Crystal; Space group; Case; Theory; Remark; Result; lab value
Mg4GeS2O3; Cm, #8; -; r2SCAN meta-GGA; -; E_form -1.86 eV per atom; -
lanthanum yttrium oxide La3YO; Pm-3m, #221; -; HSE06 hybrid DFT; without LO-TO splitting; ω_max(Γ) 262 cm-1; -
KIBr2; P63/mmc, #194; -; DFT (PBEsol); without LO-TO splitting; ω_max(Γ) 208 cm-1; -
CaGa3Al intermetallic; I4mm, #107; -; r2SCAN meta-GGA; -; "length of lattice vector a 4.344 angstrom; cell parameter along the c axis 10.71 angstrom; ρ 4.539 g/cm^3; mean nearest-neighbour (NN) spacing 2.687 angstrom; shortest Ga–X distance (X in the first shell) 2.482 angstrom; maximum distance from Ga to its first-shell neighbors 2.611 angstrom"; -
BaLuO6I; P312, #149; biaxially strained by +1% in the (0001) plane; MACE-MPA-0 (machine-learned potential); -; mean atomic volume 17.4 A^3/atom; -
Rb2AgSb; Cmcm; -; DFT (PBEsol); -; bulk modulus 17 GPa; -
Mo2Pb3Sb; Fmm2; -; HISS; -; lowest ω_opt(Γ) (< 0 if imaginary) 75.71 cm-1; -
Lu2CoNi3 intermetallic; R-3m, #166; -; PET-OMat-S (machine-learned potential); -; mean atomic volume 14.5 A^3/atom; -
Al2CO; I-42d; -; MACE-MPA-0 (machine-learned potential); -; mean atomic volume 11.5 A^3/atom; -
Bi3Sb2Se; P-3m1, #164; -; DFT (PBEsol); -; mean atomic volume 29.9 A^3/atom; -
BeCdGe2As4; I-4, #82; uniaxial strain ∥ [001]: +1%; HSE06 hybrid DFT; -; lowest ω_opt(Γ) (< 0 if imaginary) 73.27 cm-1; -
tantalum sulfide TaS2; R-3m, #166; biaxially strained by -1.6% in the (0001) plane; HSE06+D3(BJ); -; calculated VBM–CBM gap 0.00 eV; -
tin lead silicide Sn3Pb3Si2; P3m1, #156; biaxially strained by +0.5% in the (0001) plane; MS1; -; mean atomic volume 33.3 A^3/atom; -
PbSnSeS; Pmm2; -; DFT (PBEsol); -; highest zone-center phonon frequency of the computed cell 200.6 cm-1; -
calcium oxide CaO2; Cmcm, #63; -; HSE06 hybrid DFT; -; maximum distance from Ca to its first-shell neighbors 2.415 angstrom; -
kyawthuite (SbBiO4); -; -; SevenNet-l3i5 (machine-learned potential); without LO-TO splitting; ω_max(Γ) 633 cm-1; highest zone-centre phonon = 783 cm⁻¹ (powder, Raman)
FrCsAt2; P4/mmm; +1.6% biaxial strain in the (001) plane, other dimensions held; r2SCAN meta-GGA; -; "mean nearest-neighbour (NN) spacing 4.166 angstrom; shortest At–X distance (X in the first shell) 4.166 angstrom; maximum distance from At to its first-shell neighbors 4.166 angstrom"; -
titanium selenide Ti2Se; P4/nmm, #129; using the Zr2Se cell parameters; DFT (PBEsol); -; ρ_0λ along c 153.4 10⁻¹⁶ Ω m²; -
In4P2AsSb; I-4; -; AM05; -; E_form -0.16 eV per atom; -
Ag3Au3O4; R-3m; -; DFT (PBEsol); -; mean atomic volume 16.0 A^3/atom; -
Ni3Ge; P63/mmc; +2.4% uniaxial strain along [1-100]; r2SCAN meta-GGA; -; "average DOS within approximately ±0.2 eV of the Fermi level 0.643 states/eV per atom; E_strained − E_unstrained 4.475 meV per atom; σ (uniaxial, tension positive) 5.364 GPa"; -
Na3Sr3AsSb2; P-62m, #189; at a pressure of 6 GPa; DFT-LDA; -; mean atomic volume 25.1 A^3/atom; -
ScSeCl; F-43m; -; AM05; -; median photon energy of the optical transitions 3.681 eV; -
BaCaAu2Ag2; P-3m1; -; HSE06 hybrid DFT; -; lowest ω_opt(Γ) (< 0 if imaginary) 42.21 cm-1; -
ordered Mg1.5Zn0.5SiO4; Cm, #8; uniaxial strain ∥ [001]: +2%; RS-DDH; -; calculated minimum direct energy gap 6.900 eV; -
InGeSbTe3; P3m1, #156; -; DFT (PBEsol); without LO-TO splitting; ω_max(Γ) 153 cm-1; -
Ti3CuAl2 intermetallic; P2/m, #10; -; HSE06 hybrid DFT; -; calculated VBM–CBM gap 0.00 eV; -
aluminum gallium nitride Al2GaN3; P-3m1, #164; -; GLLB-SC; -; electron band mass 0.41 m_0; -
Mg4MoTeO10; Amm2, #38; -; DFT (PBEsol); -; "mean clamped-ion dielectric constant 4.032; zero-frequency electronic refractive index (directional average) 2.008"; -
NbRuIrCo intermetallic; Pmmm, #47; at a pressure of 3 GPa; DFT-LDA; -; "average DOS within approximately ±0.2 eV of the Fermi level 0.859 states/eV per atom; mean magnitude of the group velocity on the Fermi surface 4.094 10⁵ m/s"; -
ScAgSSe; Cm, #8; biaxially strained by -1% in the (010) plane; PBE0; -; calculated minimum direct energy gap 3.105 eV; -
beryllium zinc selenide BeZn5Se6; P3m1, #156; -; r2SCAN meta-GGA; -; E_form -0.83 eV per atom; -